ordered Sr0.25Ca0.75Cu [P3m1], uniaxially strained by -2% along [1-100] | r2SCAN | average volume per atom 27.4 Å³/atom
delafossite copper gallium oxide [R-3m], uniaxially strained by -0.75% along [11-20] | r2SCAN | average volume per atom 10.9 Å³/atom; vs measured: unstrained CuGaO2 (R-3m): volume = 11.32 Å³/atom (diffraction)
Cr1 Te4 Ti2 [C2/m], ↑↑ spin arrangement | r2SCAN (remark: doubtful) | average volume per atom 25.3 Å³/atom
YHCl2 [P63/mmc], -0.5% uniaxial strain along [1-100] | r2SCAN+D3(BJ) | average volume per atom 19.5 Å³/atom